DFT results

| crystal | symmetry | measured | functional | remark | formation enthalpy [eV per atom] |
|---|---|---|---|---|---|
| CdN2Ti | Pna2_1 | - | DFT (r2SCAN) | - | -0.9 |
| B2Cr | R-3m | B2Cr (C32, hexagonal, P6/mmm): formation enthalpy -31 kcal/mol, or -0.448 eV/atom | optB88-vdW | doubtful: it includes the strain energy of another functional's geometry | -0.4 |
| Al3Ru7 | C2/m | - | DFT (r2SCAN) | - | -0.2 |
| AlGaO7Zn4 | P6_3/mmc | - | DFT (r2SCAN) | - | -2.0 |
| Ba2O7Sn2Sr | I4/mmm | - | BLYP+D3 | doubtful: it includes the strain energy of another functional's geometry | -2.5 |
| Cu2RhTi | I4/mmm | - | hybrid DFT (HSE06) | doubtful: it includes the strain energy of another functional's geometry | -0.4 |
| GaNb4S8 | F-43m | - | TM | - | -1.1 |
| F6HgLi2Mg | P4/mmm | - | r2SCAN+D4 | doubtful: it includes the strain energy of another functional's geometry | -2.5 |
| In3AlO6 | Cmc21 | - | MACE-MPA-0 (machine-learned potential) | - | -2.0 |
| Ag2BaSbSi | I4mm | - | r2SCAN-L | - | -0.4 |
| CoGaGe | P4/nmm | - | MACE-MPA-0 (machine-learned potential) | - | -0.2 |
| Co3IrSb4Ti4 | P-43m | - | hybrid DFT (HSE06) | - | -0.7 |
| Mn2NiW | P4/mmm | - | DFT (LDA) | doubtful: it includes the strain energy of another functional's geometry | 0.0 |
| Sc3Zn | Pm-3m | - | DFT (r2SCAN) | - | -0.1 |
| Ag2Pt5Zr | I4/mmm | - | OFR2 | - | -0.5 |
| ilmenite-type ZnSnO3 | R-3 | - | SevenNet-0 (machine-learned potential) | - | -1.6 |
| CaHgSr4 | P4/mmm | - | rev-vdW-DF2 | - | -0.2 |
| Li2O | Pnma | Li2O (Fm-3m): formation enthalpy -598 kJ/mol (298 K, Kubaschewski thermochemical tables) | LAK | doubtful: it includes the strain energy of another functional's geometry | -1.9 |
| C8H7SbO2 | P2_1 | - | HSE06+D3(BJ) | doubtful: it includes the strain energy of another functional's geometry | 0.0 |
| WSnSSe2Te | P3m1 | - | SevenNet-l3i5 (machine-learned potential) | doubtful: it includes the strain energy of another functional's geometry | -0.2 |
| Rh8V | I4/mmm | - | DFT (r2SCAN) | - | -0.2 |
| Pt3Ta4Ti | Cmmm | - | RPA@r2SCAN | - | -0.5 |
| Cr3Ni2 | P4/mmm | - | DFT (LDA) | doubtful: it relaxed to a cell whose proportions differ from the given one's by over 8% | 0.2 |
| Ba3CaO8Pb2 | P-3m1 | - | hybrid DFT (HSE06) | - | -2.0 |